Simulation summary

formula & space group & case & method & volume per atom [Å3/atom] & experimental value \\
\hline
ordered BaS₀.₅Te₀.₅ & P4/mmm, No. 123 & - & r2SCAN & 38.9 & - \\
Pb5Si3 & Amm2 & - & LDA & 29.6 & - \\
K₂OsO₂Cl₄ & I4/mmm, No. 139 & - & MACE-MPA-0+D3(BJ) (machine-learned potential) & 25.0 & volume 23.76 Å³/atom (diffraction) \\
TiAu4Al3 & P4/mmm & - & PET-OMat-S (machine-learned potential) & 16.7 & - \\
Cu₂Bi₂O₂SSe & P4mm, No. 99 & uniaxial strain ∥ [001]: +2.4% & HSE06+D3(BJ) & 16.0 & - \\
VP₂ & C2/m, No. 12 & uniaxial strain ∥ [001]: +0.8% & PET-MAD-S 1.6 (machine-learned potential) & 13.6 & - \\
Fr₆Te₂SeS & P3, No. 143 & - & r2SCAN & 50.5 & - \\
BaPb3-type YAl₃ & - & - & r2SCAN & 19.4 & - \\
NiGe₂ & Pnnm, No. 58 & - & HSE06 & 15.2 & - \\
CaNi₃ZnAl & P2/m, No. 10 & uniaxial strain ∥ [100]: -1% & PET-OMat-S (machine-learned potential) & 15.0 & - \\
Cd₄BeSe₂Te₃ & Imm2, No. 44 & - & r2SCAN0 & 29.6 & - \\
BeCdGe2As4 & I-4 & +2% uniaxial strain along [001] & PET-OMat-S (machine-learned potential) & 23.4 & - \\
MgCN₂ & Pnma, No. 62 & under 6 GPa pressure & rMS-RPBEl & 10.3 & - \\
Na2MgHgF6 & R3 & +1% uniaxial strain along [1-100] & PBEsol & 13.4 & - \\
ordered In₀.₂₅Ga₀.₇₅P & Pm, No. 6 & under 6 GPa pressure & PBEsol & 20.0 & - \\
Na₃Ca₃P₂Sb & P6̄2m, No. 189 & - & r2SCAN+D4 & 24.4 & - \\
InGa₄PAs₄ & R3m, No. 160 & +0.75% isotropic strain within the (0001) plane & PBEsol & 23.5 & - \\
Ta₂NbPtS₈ & Pmm2, No. 25 & - & rVV10 & 20.2 & - \\
CuPbBi & F-43m & - & HSE06 & 25.9 & - \\
ordered GaP₀.₄As₀.₆ & Imm2, No. 44 & - & r2SCAN & 21.7 & - \\
B4P2AsSb & Pmm2 & at 5 GPa & PET-OMAD-S (machine-learned potential) & 13.0 & - \\
Au2SiS3 & Cc & - & HISS+SOC & 23.0 & - \\
KTlPdCl3Br & Pm & - & HSE06 & 32.5 & - \\
In3Se & R-3m & - & r2SCAN & 26.7 & - \\